crystal & symmetry & functional & remark & volume [Å³/atom] & expt. \\
\hline
Hf3Nb5C7N & Amm2 & r2SCAN & - & 11.6 & - \\
δ-Ni2Al3 & P-3m1 & PBE & - & 13.9 & - \\
NiCu & P4/nmm, #129 & WC & - & 10.8 & - \\
HfVO$_{4}$ & Cmmm, #65 & PET-OMat-S (machine-learned potential) & - & 11.5 & - \\
Cd4S3O & Pm-3m & r2SCAN & - & 18.6 & - \\
CaZn$_{2}$Sb$_{2}$ & P$\bar{3}$m1, #164 & PBE & - & 26.1 & volume = 25.50 Å³/atom (diffraction) \\
Cu6BrCl5 & P31m & PET-OMAD-S (machine-learned potential) & - & 19.0 & - \\
PdPtGe & Pm, #6 & PBEsol & - & 15.0 & - \\
SrZn2AsSb & P3m1 & PET-OMAD-S (machine-learned potential) & - & 24.1 & - \\
MoSeTe & R3m, #160 & PBE+D3(BJ) & - & 21.8 & - \\
hexagonal close-packed nickel & - & EAM (force field) & - & 10.9 & Ni (Fm-3m): volume = 10.94 Å³/atom (293 K, diffraction) \\
ordered Cd$_{0.5}$Zn$_{0.5}$Te & R3m, #160 & PET-MAD-S 1.6 (machine-learned potential) & - & 31.8 & - \\
zinc-blende aluminium nitride & - & PBE+D2 & - & 10.5 & AlN (P63mc): volume = 10.43 Å³/atom (diffraction) \\
ordered Cd$_{0.5}$Zn$_{0.5}$Se$_{0.5}$Te$_{0.5}$ & P3m1, #156 & PBEsol & - & 28.1 & - \\
BaFe$_{2}$S$_{3}$ & Cmcm, #63 & PBE & doubtful & 20.2 & volume = 21.70 Å³/atom (diffraction) \\
Al2SbAs & P-4m2 & optB88-vdW & - & 26.8 & - \\
LiZnPTe$_{3}$Se & P1, #1 & PET-OMAD-S (machine-learned potential) & doubtful: the cells may differ in a second way, such as a distortion that only some of them made, so their differences needn't come from the stated change & 28.4 & - \\
1T-titanium(IV) selenide & - & PBE+D3(BJ) & - & 20.5 & volume = 21.60 Å³/atom (diffraction) \\
ordered Hf$_{0.5}$Zr$_{0.5}$Si & P2$_{1}$/m, #11 & PET-MAD-S 1.6 (machine-learned potential) & - & 17.3 & - \\
ordered Cd$_{0.5}$Mg$_{0.5}$Cl$_{2}$ & C2/m, #12 & PET-OMAD-S+D3(BJ) (machine-learned potential) & - & 22.2 & - \\
ordered Hf$_{0.5}$Zr$_{0.5}$N & P$\bar{6}$m2, #187 & PBEsol & - & 11.6 & - \\
B$_{4}$N$_{3}$P & Cm, #8 & r2SCAN & - & 7.3 & - \\
zinc-blende SiGe & F-43m & GFN1-xTB (tight binding) & - & 23.1 & - \\
NbWS$_{3}$Te & Pmm2, #25 & vdW-DF-cx & - & 20.3 & - \\
ordered Sn$_{0.5}$Si$_{0.5}$C & P$\bar{4}$m2, #115 & optB88-vdW & - & 13.3 & - \\
cesium lead trifluoride (CsPbF$_{3}$) & Amm2, #38 & PET-MAD-S 1.6 (machine-learned potential) & - & 22.3 & CsPbF3 (Pm-3m): volume = 21.77 Å³/atom (diffraction) \\
Mg4ZnCd2O7 & Cm & r²SCAN+rVV10 & - & 10.5 & - \\
Al$_{5}$InAs$_{5}$P & Cm, #8 & PBEsol & - & 23.3 & - \\
HfPtS2Se2 & Pm & r²SCAN+D3(BJ) & - & 21.8 & - \\
BaNiO3-type barium titanium trisulfide & - & SevenNet-0 (machine-learned potential) & - & 23.6 & volume = 22.92 Å³/atom (diffraction) \\
CaMgCr$_{4}$O$_{8}$ & F$\bar{4}$3m, #216 & MACE-MPA-0 (machine-learned potential) & not the ground state & 11.6 & - \\
sulphur (S) & P3$_{2}$21, #154 & PBE+D3(BJ) & doubtful & 23.3 & S (Fddd): volume = 25.32 Å³/atom (diffraction) \\